DFT results

When SSb (space group P-3m1) is calculated with vdW-DF-cx, the formation energy is -0.21 eV/atom.

When olivine CoMgO4Si is calculated with r2SCAN+U, the formation energy is -2.61 eV/atom.

We ran DFT (r2SCAN) on CdMn2Ti3 (space group P4/mmm) and found that its formation energy is -0.09 eV/atom.

We ran r2SCAN+rVV10 on MgS2Zn (space group I-42d) and found that its formation energy is -1.29 eV/atom.

When low-temperature Al11Mn4 is calculated with DFT (r2SCAN), the formation energy is -0.22 eV/atom. In experiments on it, the formation enthalpy is -318.1 kJ/mol.

We ran DFT (PBEsol) on AlNZr2 MAX phase and found that its formation energy is -1.20 eV/atom.

We ran r2SCAN+rVV10 on LiSr3Tl (space group Pmmn) and found that its formation energy is -0.22 eV/atom.

When HgSe2Te (space group P42/ncm) is calculated with r2SCAN+rVV10, the formation energy is -0.03 eV/atom.